First-principles data

According to PET-OMat-S (machine-learned potential), Cu$_{6}$Pd$_{2}$Au$_{3}$Pt [I4mm] has an arithmetic mean of the Voigt and Reuss shear moduli of 42.71 GPa, an E$_{Hill}$ of 117.2 GPa, a highest Gamma-point phonon wavenumber of the calculated cell of 216.0 cm⁻¹, an enthalpy of mixing ΔH$_{mix}$ from the P4/mmm end members Pt$_{2}$PdCu$_{3}$ and Au$_{2}$PdCu$_{3}$ of -7.904 meV per atom, a Poisson's ratio (Voigt–Reuss–Hill average) of 0.372 and a longitudinal acoustic velocity (polycrystalline average) of 3.955 km/s.
According to r²SCAN, RuFe$_{5}$Ti$_{3}$Si$_{3}$ [Imm2] has an arithmetic mean of the Voigt and Reuss shear moduli of 162.8 GPa, an E$_{Hill}$ of 401.8 GPa, a Poisson's ratio (Voigt–Reuss–Hill average) of 0.234, a longitudinal acoustic velocity (polycrystalline average) of 8.046 km/s, a polycrystalline shear wave velocity of 4.741 km/s and a Debye temperature from elastic constants of 690.6 K.
According to PBEsol, Li3NbO4 [Pmn21] has an arithmetic mean of the Voigt and Reuss shear moduli of 26.35 GPa, an E$_{Hill}$ of 68.63 GPa, a Poisson's ratio (Voigt–Reuss–Hill average) of 0.302, a longitudinal acoustic velocity (polycrystalline average) of 5.295 km/s and a polycrystalline shear wave velocity of 2.818 km/s.
At the PET-OMat-S (machine-learned potential) level, NaBa3P [P63/mmc] shows an arithmetic mean of the Voigt and Reuss shear moduli of 3.82 GPa, an E$_{Hill}$ of 10.18 GPa, a c$_{11}$ of 17.80 GPa, a c$_{12}$ of 7.12 GPa, a c$_{13}$ of 3.16 GPa and a c$_{33}$ of 29.51 GPa.
According to SevenNet-l3i5 (machine-learned potential), ScFe2GeC [Cmcm] has an arithmetic mean of the Voigt and Reuss shear moduli of 47.57 GPa, an E$_{Hill}$ of 127.5 GPa, a highest Gamma-point phonon wavenumber of the calculated cell of 996.8 cm⁻¹, a Poisson's ratio (Voigt–Reuss–Hill average) of 0.340, a longitudinal acoustic velocity (polycrystalline average) of 5.617 km/s and a polycrystalline shear wave velocity of 2.765 km/s.
At the SevenNet-l3i5 (machine-learned potential) level, SrCaZrPbO6 [R3] shows an arithmetic mean of the Voigt and Reuss shear moduli of 54.72 GPa, an E$_{Hill}$ of 142.3 GPa, a c$_{11}$ of 218.2 GPa, a c$_{12}$ of 103.8 GPa, a c$_{13}$ of 76.81 GPa and a c$_{33}$ of 149.3 GPa.
According to MACE-MPA-0 (machine-learned potential), Ni$_{2}$PdCo$_{3}$ [P3m1] has an arithmetic mean of the Voigt and Reuss shear moduli of 97.94 GPa, an E$_{Hill}$ of 252.0 GPa, a c$_{11}$ of 344.7 GPa, a c$_{12}$ of 141.2 GPa, a c$_{13}$ of 105.7 GPa and a c$_{33}$ of 373.5 GPa.
At the PET-OMat-S (machine-learned potential) level, SrAg5Se4 [Immm] shows an arithmetic mean of the Voigt and Reuss shear moduli of 12.69 GPa, an E$_{Hill}$ of 35.11 GPa, a Poisson's ratio (Voigt–Reuss–Hill average) of 0.384, a longitudinal acoustic velocity (polycrystalline average) of 3.255 km/s, a polycrystalline shear wave velocity of 1.415 km/s and a Debye temperature from elastic constants of 163.3 K.
According to PET-OMat-S (machine-learned potential), PtHfSi [P2$_{1}$/m] has an arithmetic mean of the Voigt and Reuss shear moduli of 92.43 GPa, an E$_{Hill}$ of 238.1 GPa, a Poisson's ratio (Voigt–Reuss–Hill average) of 0.288, a longitudinal acoustic velocity (polycrystalline average) of 4.765 km/s, a polycrystalline shear wave velocity of 2.600 km/s and a Debye temperature from elastic constants of 340.8 K.
According to PET-OMAD-S (machine-learned potential), AgCuSc$_{2}$Sr$_{2}$Te$_{6}$ [Amm2] has an arithmetic mean of the Voigt and Reuss shear moduli of 19.04 GPa, an E$_{Hill}$ of 49.54 GPa, a highest Gamma-point phonon wavenumber of the calculated cell of 214.2 cm⁻¹, an enthalpy of mixing ΔH$_{mix}$ from the Cmcm end members SrScCuTe$_{3}$ and SrScAgTe$_{3}$ of 0.693 meV per atom, a Poisson's ratio (Voigt–Reuss–Hill average) of 0.301 and a longitudinal acoustic velocity (polycrystalline average) of 3.315 km/s.
According to SevenNet-l3i5 (machine-learned potential), Co$_{4}$V$_{4}$Si$_{3}$Ge [P$\bar{4}$3m] has an arithmetic mean of the Voigt and Reuss shear moduli of 38.75 GPa, an E$_{Hill}$ of 109.5 GPa, a highest Gamma-point phonon wavenumber of the calculated cell of 361.8 cm⁻¹, an enthalpy of mixing ΔH$_{mix}$ from the F$\bar{4}$3m end members VCoSi and VCoGe of -1.669 meV per atom, a Poisson's ratio (Voigt–Reuss–Hill average) of 0.412 and a longitudinal acoustic velocity (polycrystalline average) of 6.553 km/s.
According to MACE-MPA-0 (machine-learned potential), Sn$_{4}$Ir$_{4}$Ti$_{4}$LiNa$_{3}$ [P$\bar{4}$3m] has an arithmetic mean of the Voigt and Reuss shear moduli of 48.18 GPa, an E$_{Hill}$ of 129.0 GPa, a highest Gamma-point phonon wavenumber of the calculated cell of 380.8 cm⁻¹, an enthalpy of mixing ΔH$_{mix}$ from the F$\bar{4}$3m end members LiTiIrSn and NaTiIrSn of 5.696 meV per atom, a Poisson's ratio (Voigt–Reuss–Hill average) of 0.338 and a longitudinal acoustic velocity (polycrystalline average) of 4.569 km/s.
At the PET-OMat-S (machine-learned potential) level, Ru4IrRh3Co6 [Pm] shows an arithmetic mean of the Voigt and Reuss shear moduli of 125.7 GPa, an E$_{Hill}$ of 313.7 GPa, a highest Gamma-point phonon wavenumber of the calculated cell of 256.3 cm⁻¹, an enthalpy of mixing ΔH$_{mix}$ from the R3m end members Ru$_{2}$Rh$_{2}$Co$_{3}$ and Ru$_{2}$Ir$_{2}$Co$_{3}$ of -1.730 meV per atom, a Poisson's ratio (Voigt–Reuss–Hill average) of 0.248 and a longitudinal acoustic velocity (polycrystalline average) of 5.691 km/s.
According to PET-OMat-S (machine-learned potential), Al$_{3}$NiSc$_{3}$Si$_{2}$ [P$\bar{6}$2m] has an arithmetic mean of the Voigt and Reuss shear moduli of 69.93 GPa, an E$_{Hill}$ of 170.7 GPa, a c$_{11}$ of 179.7 GPa, a c$_{12}$ of 58.11 GPa, a c$_{13}$ of 66.05 GPa and a c$_{33}$ of 177.7 GPa.
According to PET-OMat-S (machine-learned potential), Ta5Cu4Ge4 [I4/m] has an arithmetic mean of the Voigt and Reuss shear moduli of 79.99 GPa, an E$_{Hill}$ of 208.4 GPa, a Poisson's ratio (Voigt–Reuss–Hill average) of 0.303, a longitudinal acoustic velocity (polycrystalline average) of 4.802 km/s, a polycrystalline shear wave velocity of 2.553 km/s and a Debye temperature from elastic constants of 343.7 K.
At the HSE12 level, Y2Se2Te [Immm] shows an arithmetic mean of the Voigt and Reuss shear moduli of 23.01 GPa, an E$_{Hill}$ of 58.51 GPa, a Poisson's ratio (Voigt–Reuss–Hill average) of 0.272, a longitudinal acoustic velocity (polycrystalline average) of 3.913 km/s, a polycrystalline shear wave velocity of 2.192 km/s and a Debye temperature from elastic constants of 228.5 K.
At the PET-OMat-S+D3(BJ) (machine-learned potential) level, Ga$_{4}$AlN$_{3}$As$_{2}$ [P1] shows an arithmetic mean of the Voigt and Reuss shear moduli of 70.88 GPa, an E$_{Hill}$ of 176.1 GPa, a highest Gamma-point phonon wavenumber of the calculated cell of 644.7 cm⁻¹, an enthalpy of mixing ΔH$_{mix}$ from the C2 end members Ga$_{5}$N$_{3}$As$_{2}$ and Al$_{5}$N$_{3}$As$_{2}$ of 9.858 meV per atom, a Poisson's ratio (Voigt–Reuss–Hill average) of 0.242 and an empirical-model Hv of 10.70 GPa.
At the PET-MAD-S 1.6 (machine-learned potential) level, TiNbCN [P-6m2] shows an arithmetic mean of the Voigt and Reuss shear moduli of 102.1 GPa, an E$_{Hill}$ of 263.6 GPa, a c$_{11}$ of 321.9 GPa, a c$_{12}$ of 224.5 GPa, a c$_{13}$ of 54.07 GPa and a c$_{33}$ of 589.9 GPa. Measurements on TiNbCN (alloy, Fm-3m) find a Young's modulus of 460 GPa (sound velocity).
At the SevenNet-0 (machine-learned potential) level, Cu$_{2}$Sr$_{4}$O$_{4}$BrClI$_{2}$ [Amm2] shows an arithmetic mean of the Voigt and Reuss shear moduli of 14.82 GPa, an E$_{Hill}$ of 35.69 GPa, a highest Gamma-point phonon wavenumber of the calculated cell of 454.3 cm⁻¹, an enthalpy of mixing ΔH$_{mix}$ from the I4mm end members Sr$_{2}$CuO$_{2}$ClI and Sr$_{2}$CuO$_{2}$BrI of 0.731 meV per atom, a Poisson's ratio (Voigt–Reuss–Hill average) of 0.204 and a longitudinal acoustic velocity (polycrystalline average) of 2.897 km/s.
According to MACE-MPA-0 (machine-learned potential), Zr4Mo4Si3Ge [Pm] has an arithmetic mean of the Voigt and Reuss shear moduli of 102.7 GPa, an E$_{Hill}$ of 260.2 GPa, a highest Gamma-point phonon wavenumber of the calculated cell of 359.3 cm⁻¹, an enthalpy of mixing ΔH$_{mix}$ from the Pnma end members ZrMoSi and ZrMoGe of -0.471 meV per atom, a Poisson's ratio (Voigt–Reuss–Hill average) of 0.267 and a longitudinal acoustic velocity (polycrystalline average) of 6.648 km/s.
According to MACE-MPA-0 (machine-learned potential), HfZrCTe [P-3m1] has an arithmetic mean of the Voigt and Reuss shear moduli of 87.20 GPa, an E$_{Hill}$ of 220.8 GPa, a c$_{11}$ of 250.7 GPa, a c$_{12}$ of 90.97 GPa, a c$_{13}$ of 112.7 GPa and a c$_{33}$ of 290.3 GPa.
At the PET-OMat-S (machine-learned potential) level, Fe$_{4}$As$_{4}$Te$_{3}$Se [P1] shows an arithmetic mean of the Voigt and Reuss shear moduli of 79.79 GPa, an E$_{Hill}$ of 197.6 GPa, a highest Gamma-point phonon wavenumber of the calculated cell of 331.5 cm⁻¹, an enthalpy of mixing ΔH$_{mix}$ from the P21/c end members FeAsTe and FeAsSe of 13.09 meV per atom, a Poisson's ratio (Voigt–Reuss–Hill average) of 0.238 and a longitudinal acoustic velocity (polycrystalline average) of 5.483 km/s.
At the PET-OMAD-S+D3(BJ) (machine-learned potential) level, ordered GaTe$_{0.5}$S$_{0.5}$ [Cm] shows an arithmetic mean of the Voigt and Reuss shear moduli of 19.28 GPa, an E$_{Hill}$ of 49.03 GPa and a Poisson's ratio (Voigt–Reuss–Hill average) of 0.272.
According to PET-OMat-S (machine-learned potential), RhCoRu$_{6}$Sc$_{8}$ [Cmmm] has an arithmetic mean of the Voigt and Reuss shear moduli of 48.45 GPa, an E$_{Hill}$ of 129.7 GPa, a highest Gamma-point phonon wavenumber of the calculated cell of 298.0 cm⁻¹, an enthalpy of mixing ΔH$_{mix}$ from the I4/mmm end members Sc$_{4}$Ru$_{3}$Co and Sc$_{4}$Ru$_{3}$Rh of 0.372 meV per atom, a Poisson's ratio (Voigt–Reuss–Hill average) of 0.338 and a longitudinal acoustic velocity (polycrystalline average) of 5.276 km/s.